Calculated properties

When WC-type niobium nitride in P-6m2 is calculated with SevenNet-l3i5 (machine-learned potential) (remark: without LO-TO splitting), the highest optical phonon frequency at Γ is 540 cm⁻¹. We ran GGA-PBEsol on Au<sub>3</sub>Zn in R-3m (remark: without LO-TO splitting) and found that its highest optical phonon frequency at Γ is 218 cm⁻¹. When Au3CuIn4 in P2/m is calculated with PET-MAD-S 1.6 (machine-learned potential) (remark: doubtful: it relaxed to a cell whose proportions differ from the given one's by over 8%; without LO-TO splitting), the highest optical phonon frequency at Γ is 184 cm⁻¹. We ran GGA-PBE on MgCdTe2 in P-4m2 (-1.6% uniaxial strain along [001]) (remark: without LO-TO splitting) and found that its highest optical phonon frequency at Γ is 245 cm⁻¹. When Fe<sub>2</sub>CoMn in P2/m is calculated with PET-OMat-S (machine-learned potential) (remark: without LO-TO splitting), the highest optical phonon frequency at Γ is 306 cm⁻¹. When YCoTeSe in P3m1 is calculated with PET-OMat-S (machine-learned potential) (remark: doubtful: it relaxed to a cell whose proportions differ from the given one's by over 8%; without LO-TO splitting), the highest optical phonon frequency at Γ is 178 cm⁻¹. We ran PET-OMAD-S (machine-learned potential) on SrCaF<sub>4</sub> in R-3m (remark: without LO-TO splitting) and found that its highest optical phonon frequency at Γ is 321 cm⁻¹. When Mg<sub>4</sub>GeSiO<sub>8</sub> in P3m1 is calculated with rigid-ion Morse (force field) (remark: without LO-TO splitting), the highest optical phonon frequency at Γ is 887 cm⁻¹. When Al4Bi2AsSb in P-42m is calculated with PET-OMAD-S (machine-learned potential) (remark: without LO-TO splitting), the highest optical phonon frequency at Γ is 327 cm⁻¹. We ran DFT-LDA on SrHfO3 in Pm-3m (at 20 GPa) (remark: without LO-TO splitting) and found that its highest optical phonon frequency at Γ is 750 cm⁻¹. When Li<sub>2</sub>TaSbO<sub>6</sub> in R3 is calculated with GGA-PBE (remark: without LO-TO splitting), the highest optical phonon frequency at Γ is 822 cm⁻¹. We ran GGA-PBE on AlAg<sub>3</sub> in Pm-3m (remark: without LO-TO splitting) and found that its highest optical phonon frequency at Γ is 186 cm⁻¹. When LuInGa2O6 in P-3m1 (on the lattice of ScInGa2O6) is calculated with GGA-PBEsol (remark: without LO-TO splitting), the highest optical phonon frequency at Γ is 698 cm⁻¹. We ran SevenNet-0 (machine-learned potential) on Pb<sub>2</sub>HfTiO<sub>6</sub> in P4mm (remark: without LO-TO splitting) and found that its highest optical phonon frequency at Γ is 737 cm⁻¹. When Au<sub>3</sub>Cl<sub>2</sub>Br in I4/mmm is calculated with GGA-PBEsol (remark: without LO-TO splitting), the highest optical phonon frequency at Γ is 192 cm⁻¹. When aluminum tantalate in Cmmm (+1.8% shear strain between [100] and [001]) is calculated with WC (remark: without LO-TO splitting), the highest optical phonon frequency at Γ is 846 cm⁻¹. When GaB<sub>3</sub>N<sub>3</sub>P in Pmm2 is calculated with GFN1-xTB (tight binding) (remark: without LO-TO splitting), the highest optical phonon frequency at Γ is 1230 cm⁻¹. When BaSrF<sub>4</sub> in P4/nmm is calculated with GGA-PBEsol (remark: without LO-TO splitting), the highest optical phonon frequency at Γ is 352 cm⁻¹. We ran GGA-PBEsol on TiZrCN in P4/mmm (-1.5% uniaxial strain along [100]) (remark: without LO-TO splitting) and found that its highest optical phonon frequency at Γ is 632 cm⁻¹. When Ga<sub>3</sub>AlAs<sub>4</sub> in P-4m2 is calculated with GFN1-xTB (tight binding) (remark: without LO-TO splitting), the highest optical phonon frequency at Γ is 337 cm⁻¹. When CdZn<sub>3</sub>Se<sub>4</sub> in Cm (at 12 GPa) is calculated with GGA-PBE (remark: without LO-TO splitting), the highest optical phonon frequency at Γ is 266 cm⁻¹. We ran GGA-PBE on Na<sub>4</sub>Cl<sub>3</sub>Br in I4/mmm (+0.75% biaxial strain in the (100) plane) (remark: without LO-TO splitting) and found that its highest optical phonon frequency at Γ is 187 cm⁻¹. We ran Stillinger-Weber (force field) on Cd<sub>3</sub>ZnS<sub>3</sub>Se in R3m (+0.8% biaxial strain in the (10-10) plane) (remark: without LO-TO splitting) and found that its highest optical phonon frequency at Γ is 408 cm⁻¹. When C40 CrSi2 in P6222 is calculated with r²SCAN (remark: without LO-TO splitting), the highest optical phonon frequency at Γ is 491 cm⁻¹. Experiment gives it a highest zone-centre phonon of 456 cm⁻¹ (single crystal, 295 K, circularly polarised Raman). When ZnSnO3 in R32 is calculated with rigid-ion Morse (force field) (remark: without LO-TO splitting), the highest optical phonon frequency at Γ is 771 cm⁻¹. We ran GGA-PBE on Ti<sub>2</sub>SiGe in Pmmm (remark: without LO-TO splitting) and found that its highest optical phonon frequency at Γ is 355 cm⁻¹. When Cd<sub>2</sub>PI in R3m (-0.5% biaxial strain in the (0001) plane) is calculated with PBE+D3(BJ) (remark: without LO-TO splitting), the highest optical phonon frequency at Γ is 297 cm⁻¹. We ran revPBE+D3(BJ) on rock-salt AgBr in Fm-3m (remark: without LO-TO splitting) and found that its highest optical phonon frequency at Γ is 103 cm⁻¹. Measurements on AgBr (Fm-3m) find a highest zone-centre phonon of 79 cm⁻¹ (290 K, far-infrared reflection). When a sheet of WS2 (+3% biaxial strain in its plane) is calculated with PET-MAD-S 1.6 (machine-learned potential) (remark: without LO-TO splitting), the highest optical phonon frequency at Γ is 403 cm⁻¹. We ran PET-OMat-S (machine-learned potential) on FeMn3PtNi3 in P-4m2 (remark: without LO-TO splitting) and found that its highest optical phonon frequency at Γ is 260 cm⁻¹. When 1T-SnSe2 in P-3m1 is calculated with revPBE+D3(BJ) (remark: without LO-TO splitting), the highest optical phonon frequency at Γ is 241 cm⁻¹. We ran GGA-PBE on RbCuTe in P4/nmm (remark: without LO-TO splitting) and found that its highest optical phonon frequency at Γ is 114 cm⁻¹.